Computed values

Experiment gives CuInS2 (chalcopyrite, I-42d) a band gap of 1.55 eV (single crystal, optical absorption). Within HSE03+SOC, CuInS2 (Pnma) is found to have a theoretical smallest direct gap of 1.232 eV.
Within SevenNet-0 (machine-learned potential), the (11-20) surface of CoNi4Cu3 (P3m1) (4.9 Å thin film) is found to have a surface energy of 1.81 J/m².
AgH3NBr (P21/m) was studied in DFT-r2SCAN, where its theoretical band gap equals 2.75 eV.
The (010) surface of AgGe2As3 (Cc) (12.2 Å thin film) was studied in DFT-PBEsol (remark: doubtful: this method may have relaxed the cell to another structure than the given one), where its work function equals 4.81 eV.
The neutral point defect V(Ge) (site 7 of 11) in Sn3Ge11 (R3m) (supercell size: 42 atoms) was studied in DFT-PBEsol, where its density of states within about 0.4 eV of the Fermi level equals 0.196 states/eV per atom.
Ca4Mg3CoS8 (Fmm2) was studied in DFT-r2SCAN, where its mean distance from Co to its 5 nearest neighbours equals 2.395 Å.
ZrTi3Te8 (R-3m) was studied in LDA (VWN), where its theoretical band gap equals 0.00 eV.
Within DFT-r2SCAN, As substituting for Ge (site 2 of 2) in V12SnGe3 (Pmmm) (1 in 6) is found to have a substitution energy of -0.59 eV.
The (11-20) surface of Ca4MgTe5 (R-3m) (8.8 Å thin film) was studied in DFT (LDA), where its electron affinity equals 3.08 eV.
Within DFT-PBEsol, the (11-20) surface of Ti4InGeC2 (P-6m2) (7.7 Å film) is found to have a density of states within about 0.2 eV of the Fermi level of 0.619 states/eV per atom.
Within DFT-r2SCAN, MoSiC2 (P-4m2) is found to have a density of states within about 0.4 eV of the Fermi level of 0.647 states/eV per atom.
γ-CsPbCl3 was studied in DFT-HSE06, where its theoretical band gap equals 4.28 eV.
The (100) surface of MnFeHfSi2 (I-4m2) (5.5 Å film) was studied in DFT-PBEsol, where its density of states within about 0.2 eV of the Fermi level equals 0.932 states/eV per atom, its spin polarisation near the Fermi level equals -17.21 % and its largest spin moment on one atom equals 2.261 μB.
Within DFT-HSE06, Ti3Co2RuSi3 (Amm2) is found to have a theoretical band gap of 0.00 eV.
Within HISS, the point defect Si(Al) in Ag2AlTeSe4 (P1) (1 in every 4 substituted) is found to have a density of states within about 0.4 eV of the Fermi level of 0.296 states/eV per atom.
Within r²SCAN0, stannite Cu2CdGeTe4 (remark: doubtful) is found to have a theoretical widest gap near the Fermi level of 1.410 eV.